Calculated properties

* AgPS (Pnma), (001)-plane biaxial strain: +2.4%: PET-OMAD-S (machine-learned potential) average volume per atom 20.4 Å3/atom
* YTlSe2 (P63/mmc), -1% biaxial strain in the (0001) plane: DFT (PBEsol) average volume per atom 27.4 Å3/atom
* VNO2F6 (Cmmm), at 1 GPa: vdW-DF2 average volume per atom 11.7 Å3/atom
* Rb2TeBr6 (I4/m): HSE06 hybrid DFT average volume per atom 37.1 Å3/atom
* WAlSe3S (Amm2): SevenNet-l3i5 (machine-learned potential) average volume per atom 22.1 Å3/atom
* In2B3As2Sb3 (Imm2): r2SCAN meta-GGA average volume per atom 22.0 Å3/atom
* TiTaWRu (P4mm): DFT (PBEsol) average volume per atom 15.4 Å3/atom
* CoPt8 (I4/mmm), +0.75% biaxial strain in the (001) plane: SevenNet-0 (machine-learned potential) average volume per atom 15.3 Å3/atom
* HfTiGe2O8 (Cmmm): DFT (PBEsol) average volume per atom 10.4 Å3/atom
* Sr3Fe2O5 (Immm), under 2 GPa pressure: HSE06 hybrid DFT average volume per atom 14.3 Å3/atom
* TiNb2Al9 (Fmmm), under 7.5 GPa pressure: optPBE-vdW average volume per atom 15.2 Å3/atom
* Ni3S (Cmcm): HSE06 hybrid DFT average volume per atom 11.7 Å3/atom
* Ti5Ir (P4/mmm): PET-OMAD-S (machine-learned potential) average volume per atom 15.8 Å3/atom
* BeS (P-3m1): rev-vdW-DF2 average volume per atom 15.7 Å3/atom
* Pd2In (P-1): SevenNet-0 (machine-learned potential) average volume per atom 17.1 Å3/atom
* LaAuGe2 (R-3m): HSE12s average volume per atom 21.9 Å3/atom
* c-Zr3N4 (I-43d), -0.5% biaxial strain in the (110) plane: DFT (PBEsol) average volume per atom 10.7 Å3/atom [experiment: unstrained Zr3N4 (I-43d): volume 10.94 Å³/atom (diffraction)]
* ZrTiO4 (I4_1md): rigid-ion Morse (force field) average volume per atom 11.7 Å3/atom
* cubic Heusler MnNi2Ga: HSE12s (remark: doubtful) average volume per atom 12.8 Å3/atom
* InB3Sb4 (R3m), under 10 GPa pressure: HSE12 average volume per atom 19.1 Å3/atom
* Hf3Au2 (I4/mmm): HSE06 hybrid DFT average volume per atom 20.3 Å3/atom
* MgLa2SiO6 (I4/m): r2SCAN meta-GGA average volume per atom 11.0 Å3/atom
* TiIrRuGe (I-4m2): r2SCAN meta-GGA average volume per atom 14.2 Å3/atom
* Ag3PS4 (P-43m): PET-MAD-S 1.6 (machine-learned potential) average volume per atom 21.9 Å3/atom [experiment: Ag3PS4 (Pmn21): volume 21.32 Å³/atom (diffraction)]
* SiGe (Pmma), (010)-plane biaxial strain: +4.5%: DFT (PBEsol) average volume per atom 22.8 Å3/atom
* MnNiPtAl (F-43m): DFT-LDA average volume per atom 12.7 Å3/atom
* BiSe2 (Ibam): HSE06 hybrid DFT average volume per atom 27.8 Å3/atom
* NiAs-type PtSn, (11-20)-plane biaxial strain: +1.6%: r2SCAN meta-GGA average volume per atom 20.5 Å3/atom [experiment: unstrained PtSn (P63/mmc): volume 19.78 Å³/atom (diffraction)]
* AuCd (R-3m): r2SCAN meta-GGA average volume per atom 19.0 Å3/atom [experiment: AuCd (Pm-3m): volume 18.30 Å³/atom (diffraction)]
* Cu2Ga2Se3S (C2), under 4 GPa pressure: DFT-LDA average volume per atom 19.4 Å3/atom
* ScPdGa (P-6m2): WC average volume per atom 16.9 Å3/atom
* Ga4SnO8 (C2/m): r2SCAN meta-GGA average volume per atom 11.6 Å3/atom